First-principles data

PBEsol gives the (110) surface of Zr2CN in P4/mmm (6.9 Å film) a vacuum work function of 2.99 eV.
PBEsol gives S_N (site 1 of 3) in monoclinic CHf₃N₂ in P2/m (1 of 8 replaced) a cell length a of 5.624 Å, a b-axis length of 3.245 Å, a c of 7.938 Å, an average nearest-neighbor distance at the 6-coordinate dopant site of 2.442 Å and a change in cell volume per atom of 3.851 %.
PBEsol predicts that the (110) surface of TiVMnCo in P4mm (4.1 Å film) (remark: doubtful: it includes the strain energy of another functional's geometry) has a surface energy γ of 2.71 J/m^2.
PBE gives HfTi3N2 in Amm2 (remark: doubtful: it includes the strain energy of another functional's geometry) a formation energy per atom of -1.28 eV atom⁻¹.
PBEsol gives the (111) surface of Fe3Ge in Pm-3m (6.2 Å film) a theoretical energy gap of 0.00 eV.
PBEsol predicts that Sn_Ga (site 2 of 2) in tetragonal ordered Ga₀.₇₅Al₀.₂₅As in P4̄m2 (16.7% Sn-doped, under +1% (001) epitaxial strain) (remark: doubtful) has a c of 11.46 Å.
PBEsol predicts that orthorhombic B₂InMn₂ in Cmmm has a cell length a of 2.861 Å, a b-axis length of 12.41 Å, a c of 2.864 Å, a ρ of 8.048 g/cm3, a mean nearest-neighbour distance of 2.060 Å and a shortest interatomic distance of 1.730 Å.
MACE-MPA-0 (machine-learned potential) gives a (0 1 0)-oriented monoclinic ordered Ta₀.₅Nb₀.₅P surface in Pc (14.1 Å thick film) a surface energy γ of 2.00 J/m^2.
LDA gives B substituting for Ge (site 2 of 2) in ScGe2SbTe5 in P3m1 (1 in 8) (remark: doubtful: the moment doesn't fit the electron count, so bands are partly filled on this k-mesh) a total spin moment ms of the cell of 0.778 μ_B and a maximum site-projected spin moment of 0.349 μ_B.
LDA predicts that a (1 0 0)-oriented C49 titanium disilicide surface (8.9 Å thick film) has a DOS within ~0.2 eV of EF of 0.550 states/eV per atom.
r2SCAN gives tetragonal hafnium oxide a theoretical energy gap of 5.22 eV. In the lab, HfO2 (monoclinic, P21/c) shows a band gap of 5.7 eV.
PBE gives a neutral Ti vacancy in HfTiSi4 in Amm2 (30-atom cell) a DOS within ~0.4 eV of EF of 0.244 states/eV per atom.
BLYP gives a (0 0 1)-oriented scheelite-type silver perrhenate surface (8.7 Å thick film) a CBM depth below vacuum of 5.01 eV.
LDA predicts that a sheet of 1T-PtSe2 in P-3m1 (4 layers) (remark: doubtful) has a DOS within ~0.2 eV of EF of 0.205 states/eV per atom.
PBE gives orthorhombic C₂HfN₂Zr₃ in Cmmm a DOS within ~0.4 eV of EF of 0.254 states/eV per atom and a mixing enthalpy with respect to Cmmm HfZr₃N₄ and Cmmm HfZr₃C₄ of -46.42 meV/atom.
SevenNet-0+D3(BJ) (machine-learned potential) gives orthorhombic Ca₁₂Ge₃O₄Si in Pmm2 a largest normal-mode wavenumber at the simulation cell's Brillouin-zone center of 375.9 cm-1 and a mixing enthalpy with respect to Imma Ca₃SiO and Imma Ca₃GeO of -1.446 meV/atom.
PBE predicts that tetragonal HfO₄V in I4̄m2 (remark: doubtful) has a DOS within ~0.4 eV of EF of 0.435 states/eV per atom and a spin polarisation near the Fermi level of 96.76 %.
PBE predicts that orthorhombic ordered PdSi₀.₅Ge₀.₅ in Pmc2₁ (remark: doubtful: it includes the strain energy of another functional's geometry) has a mixing enthalpy with respect to Pnma PdGe and Pnma PdSi of 15.41 meV/atom.
PBE predicts that monoclinic ordered Hf₀.₅Ti₀.₅O₂ in Pc has an average volume per atom of 11.1 Å^3/atom.
r²SCAN0 predicts that Sn substituting for Sb in paraelectric SbSI in Pnma (1 in 8) (remark: doubtful: a missing or small moment may come from starting with too little spin, or none) has a theoretical largest energy gap near the Fermi level of 1.737 eV, a theoretical HOMO-LUMO gap of 0.000 eV, a total spin moment ms of the cell of 0.000 μ_B and a maximum site-projected spin moment of 0.000 μ_B. As measured, undoped SbSI (paraelectric orthorhombic Pnma) has a band gap of 1.89 eV (single crystal, 300 K, optical absorption spectroscopy).
SCAN predicts that Se_S in tetragonal zirconium silicon sulfide in P4/nmm (1 of 8 replaced) (remark: doubtful: it includes the strain energy of another functional's geometry) has a substitutional energy of 0.71 eV.
PBE gives a (1 1 0)-oriented CsCl-type CuY surface (9.8 Å thick film) a DOS within ~0.2 eV of EF of 0.852 states/eV per atom.
LDA predicts that YB6 in Pm-3m has a DOS within ~0.4 eV of EF of 0.117 states/eV per atom.
optB88-vdW gives orthorhombic LaNi₂Pt₃ in Cmmm a DOS within ~0.4 eV of EF of 0.950 states/eV per atom, a spin polarisation near the Fermi level of -11.02 %, a maximum site-projected spin moment of 0.244 μ_B and a mixing enthalpy with respect to P6/mmm LaNi₅ and P6/mmm LaPt₅ of -57.94 meV/atom.
AM05 predicts that neutral Liᵢ in hexagonal Cl₆LaY in P6̄ (24-atom supercell, referenced to the pure elements) (remark: doubtful: it includes the strain energy of another functional's geometry) has a defect formation energy of -0.13 eV.
PBE gives the (1 1 1) face of diamond (carbon) (H-capped slab of thickness 18.6 Å) a CBM depth below vacuum of 0.88 eV.
r²SCAN+D3(BJ)-ATM gives a two-dimensional structure of monoclinic MoReS₄ in Pm (3-layer-thick film) a cleavage energy Ecl of 0.34 J/m^2.
PBE gives a neutral Pb vacancy in a sheet of PbO (36-atom cell, O-rich) a defect formation energy of 1.99 eV.
r2SCAN predicts that a two-dimensional structure of Pt₂SSe₄TeTi has a CBM depth below vacuum of 4.75 eV.
PBE predicts that monoclinic CoFe₂Mn₃Pt₂ in C2/m has a formation energy per atom of 0.05 eV atom⁻¹.
PBEsol gives Sn2Cu5Te7 in C2 a DOS within ~0.4 eV of EF of 0.271 states/eV per atom.
PBE predicts that neutral V_N (site 6 of 6) in trigonal GaIn₅N₆ in P3m1 (36-atom supercell) has a mean outward displacement of first-shell atoms from the defect site of 0.078 Å and a largest displacement magnitude among host-lattice atoms of 0.331 Å.